Q: What does HSEsol give for Zr2Pt2SnSi in R3m (on the lattice of Zr2Pt2GeSi)?
A: The calculated energy gap is 1.53 eV.

Q: What does TASK give for Al2GaInP4 in Amm2 (-0.5% isotropic strain within the (001) plane)?
A: The calculated energy gap is 2.09 eV.

Task: estimate the GW (G₀W₀@r²SCAN) result for ZnSiN2 (zinc silicon nitride) in R3m.
Answer: calculated energy gap 2.25 eV

Q: What does HSEsol give for Co2MgSrSi2 in P-3m1?
A: The calculated energy gap is 0.00 eV.

Q: What does optB86b-vdW give for Ga3ZnPt4Ge4 in P-43m?
A: The calculated energy gap is 0.00 eV.

Task: estimate the DFT-PBEsol result for Cu2YLaSe4 in P-3m1.
Answer: calculated energy gap 1.50 eV

Task: estimate the hybrid DFT (HSE06) result for SrHSCl in P6_3mc.
Answer: calculated energy gap 5.18 eV

Task: estimate the DFT (LDA) result for Mo5W3 in Im-3m.
Answer: calculated energy gap 0.00 eV

Task: estimate the hybrid DFT (HSE06) result for Cu2Ni3La in P6/mmm (-1.2% isotropic strain within the (0001) plane).
Answer: calculated energy gap 0.00 eV
When unstrained Cu2Ni3La (Haucke compound, P6/mmm) is measured, the band gap is 0 eV (a metal, no gap).

Task: estimate the hybrid DFT (HSE06) result for GaCuYCa in F-43m.
Answer: calculated energy gap 0.00 eV

Task: estimate the r²SCAN+D3(BJ) result for ScLa2SbTe6 in Cm.
Answer: calculated energy gap 1.04 eV

Task: estimate the rVV10 result for WO2Cl2 in Pmc21 (-1% biaxial strain in the (100) plane).
Answer: calculated energy gap 1.84 eV
In experiments on unstrained WO2Cl2 (Cc), the band gap is 2.8 eV (UV-vis diffuse reflectance).

Task: estimate the DFT (LDA) result for Nb2AlB6 in P6/mmm.
Answer: calculated energy gap 0.00 eV

Q: What does M08-HX give for BiBaO2I in I4mm ([100]–[001] shear strain: +2.25%)?
A: The calculated energy gap is 5.55 eV.

Q: What does HSE06+D3(BJ) give for SiGeS2Se2 in P21?
A: The calculated energy gap is 2.93 eV.

Q: What does hybrid DFT (HSE06) give for Cd4SeS3 in Amm2?
A: The calculated energy gap is 2.02 eV.

Q: What does DFT-PBEsol give for InGaZnO4 in R3m (-2% biaxial strain in the (0001) plane)?
A: The calculated energy gap is 1.15 eV.
Experiment gives unstrained InGaZnO4 (R-3m) a band gap of 3.27 eV (powder, optical gap).

Q: What does hybrid DFT (HSE06) give for FeMn3Hf2 in R-3m (ε_[0001] = -1%, uniaxial)?
A: The calculated energy gap is 0.00 eV.

Task: estimate the HISS result for B1 calcium selenide.
Answer: calculated energy gap 3.44 eV
Measurements on it find a band gap of 3.85 eV (NaCl structure, 2 K, indirect, X-Gamma).

Task: estimate the hybrid DFT (HSE06) result for K2NaP in F-43m.
Answer: calculated energy gap 1.66 eV

Q: What does mBEEF give for CdGa2O4 (cadmium gallate) in P-42m?
A: The calculated energy gap is 2.01 eV.
As measured, CdGa2O4 (Fd-3m) has a band gap of 3.5 eV (powder, diffuse reflectance).

Q: What does r²SCAN+rVV10 give for MnZnSn2O6 in R3?
A: The calculated energy gap is 0.37 eV.

Task: estimate the hybrid DFT (HSE06) result for InTaO4 (indium tantalate) in F-43m.
Answer: calculated energy gap 5.80 eV

Task: estimate the WC result for CsCl-type RuSi in Pm-3m (-2.4% uniaxial strain along [111]).
Answer: calculated energy gap 0.00 eV
Measurements on unstrained RuSi (P213) find a band gap of 0.31 eV (activated resistivity).

Task: estimate the BLYP result for Sn2PtCdO6 in Cmmm (ε_[001] = -1.5%, uniaxial).
Answer: calculated energy gap 0.00 eV

Q: What does hybrid DFT (HSE06) give for pyrite-type NiS2 in Pa-3?
A: The calculated energy gap is 0.00 eV.
In experiments on it, the band gap is 0.3 eV (vaesite, 300 K, approximate value).

Task: estimate the SCAN+rVV10 result for Cd5SSeTe3 in R3m (using the Hg5SSeTe3 cell parameters).
Answer: calculated energy gap 0.45 eV

Task: estimate the DD-r²SCANH result for YOI in Pmmn.
Answer: calculated energy gap 5.15 eV

Q: What does DFT (LDA) give for PdRb2Te2 in Immm?
A: The calculated energy gap is 0.58 eV.

Q: What does hybrid DFT (HSE06) give for LuAsS2 in Cm?
A: The calculated energy gap is 1.94 eV.

Task: estimate the DFT-PBEsol result for Bi2O2S (bismuth oxysulfide) in P-3m1.
Answer: calculated energy gap 1.62 eV

Task: estimate the mTASK result for CuAgBa2Te2F2 in P-4m2 (under an applied pressure of 2 GPa).
Answer: calculated energy gap 2.27 eV